Computed values

According to hybrid DFT (HSE06), Gd1 Na1 O6 Ti2 [Pmn2$_{1}$, No. 31] has a cell volume per atom of 11 A^3/atom. At the DFT (r2SCAN) level, alpha-TeO$_{2}$ shows a cell volume per atom of 15 A^3/atom. In the lab, it shows a volume of 14.70 Å³/atom (diffraction). At the DFT (r2SCAN) level, Cs2KSbF6 [Fm-3m] shows a cell volume per atom of 21 A^3/atom. According to DFT (r2SCAN), N6 W1 Zr3 [Cmc2$_{1}$, No. 36] has a cell volume per atom of 12 A^3/atom. According to DFT (r2SCAN), CeNd2Os2 [Immm] has a cell volume per atom of 24 A^3/atom. According to DFT (r2SCAN), Ni1 Pb1 Th1 [F-43m, No. 216] has a cell volume per atom of 24 A^3/atom. According to DFT (r2SCAN), Hf2NbAl [Fm-3m] has a cell volume per atom of 19 A^3/atom. According to DFT (r2SCAN), MnP-type RhGe has a cell volume per atom of 15 A^3/atom. Measurements on it find a volume of 15.01 Å³/atom (diffraction). According to DFT (r2SCAN), Sm4O4Se3 [Amm2] has a cell volume per atom of 19 A^3/atom. Experiment gives Sm4O4Se3 (Amm2) a volume of 19.02 Å³/atom (293 K, diffraction). According to DFT (r2SCAN), In1 Ti1 Zn2 [P4/mmm, No. 123] has a cell volume per atom of 16 A^3/atom. At the r2SCAN+U level, ZnVO3 [C2/c] shows a cell volume per atom of 11 A^3/atom. At the DFT (r2SCAN) level, Au1 Na3 O2 [P4$_{2}$/mnm, No. 136] shows a cell volume per atom of 18 A^3/atom. Experimentally, it has a volume of 17.97 Å³/atom (diffraction).